First-principles data

Calculations on LaAgSb2 (P4/nmm) with PBEsol yield a V/N of 26 Å³/atom.
With BLYP, we obtain for RbOs₂O₆ beta-pyrochlore a V/N of 15 Å³/atom. Experimentally, RbOs2O6 (Fd-3m) has a volume of 14.34 Å³/atom (2 K, diffraction).
Calculations on alpha-MoSi2 (I4/mmm) with vdW-DF3-opt2 yield a V/N of 14 Å³/atom. In the lab, it shows a volume of 13.42 Å³/atom (diffraction).
With PBE+D3, we obtain for rutile CrO2 (P42/mnm) a V/N of 9 Å³/atom. In the lab, it shows a volume of 9.50 Å³/atom (diffraction).
With SCAN, we obtain for tetragonal LTB (I4₁cd, no. 110) a V/N of 9 Å³/atom. As measured, it has a volume of 8.85 Å³/atom (diffraction).
With PBEsol, we obtain for rock-salt YN (Fm-3m) a V/N of 14 Å³/atom. Measurements on it find a volume of 14.50 Å³/atom (diffraction).
Calculations on Cd4As2I3 (Pa-3) with r2SCAN yield a V/N of 32 Å³/atom. Measurements on it find a volume of 30.46 Å³/atom (diffraction).
With revPBE, we obtain for 2H-gallium(II) sulfide (remark: it relaxed far from the starting structure) a V/N of 30 Å³/atom. When it is measured, the volume is 21.57 Å³/atom (diffraction).
With rVV10, we obtain for layered LiVO₂ (R3̄m, no. 166) a V/N of 9 Å³/atom.
Calculations on α-bismuth tantalate with r2SCAN yield a V/N of 14 Å³/atom. In the lab, it shows a volume of 13.72 Å³/atom (diffraction).
Calculations on wulfenite (lead(II) molybdate) (I4₁/a, no. 88) with r2SCAN+rVV10 yield a V/N of 15 Å³/atom. Experiment gives it a volume of 14.90 Å³/atom (diffraction).
Calculations on rhombohedral chromium trifluoride (R3̄c, no. 167) with MS2 yield a V/N of 12 Å³/atom.